Simulation summary

- PbSiC2 in P-4m2, #115, on the lattice of SnSiC2: GW (G₀W₀@LDA) computed smallest direct gap 1.969 eV
- Ta2NbAsO10 in Pm, #6: DFT (PBE) computed smallest direct gap 0.673 eV
- ScInN2 in C2/m, #12, +0.8% biaxial strain in the (001) plane: DFT (PBEsol) computed smallest direct gap 1.135 eV
- LiVF3 in R-3, #148: DFT (PBEsol) computed smallest direct gap 2.054 eV
- boron nitride, 2D sheet, -2.4% uniaxial strain along a shortest lattice vector: HSEsol computed smallest direct gap 6.135 eV
- AlB3As4 in P-43m, #215, -4.5% biaxial strain in the (001) plane: DFT (LDA) computed smallest direct gap 0.507 eV
- hafnium germanate in Pmmm, #47, at 5 GPa: HSE06@PBE computed smallest direct gap 3.205 eV
- cubic perovskite barium lithium fluoride, +4.5% shear strain between [110] and [001]: DFT (PBEsol) computed smallest direct gap 6.494 eV; vs expt.: unstrained LiBaF3 (Pm-3m): band gap 9.8 eV
- Sr2PbZrO6 in P4/mmm, #123, at 4.5 GPa: HSE06@PBE computed smallest direct gap 3.112 eV
- TiSn2S2Se4 in P3m1, #156, +2% uniaxial strain along [11-20], other dimensions held: HSEsol (remark: doubtful: the step to a band edge, which was taken from another method's bands, may not hold here) computed smallest direct gap 0.804 eV
- sodium bismuth disulfide in R-3m, #166, -1.5% biaxial strain in the (0001) plane, other dimensions held: HSE06@PBE computed smallest direct gap 2.279 eV; vs expt.: NaBiS2 (alloy, Fm-3m): band gap 1.4 eV (nanostructure, optical absorption)
- KPb2PI2 in P-6m2, #187, at 2 GPa: DFT (PBEsol) (remark: doubtful: the gap is so narrow that the bands may be crossed or inverted) computed smallest direct gap 0.202 eV
- wurtzite GaN in P63mc: PBEsol+D3(BJ) computed smallest direct gap 1.990 eV; vs expt.: band gap 3.5 eV (hexagonal, 0 K)
- MgZnO2 in P3m1, #156: HSE06@PBE computed smallest direct gap 3.395 eV; vs expt.: MgZnO2 (alloy, P63mc): band gap 4.5 eV (film)
- zinc-blende carborundum: DFT (PBEsol) computed smallest direct gap 4.446 eV; vs expt.: smallest direct gap 6.0 eV (cubic, 300 K)
- trigermanium tetranitride in I-43d, #220: HSE06@PBE computed smallest direct gap 3.360 eV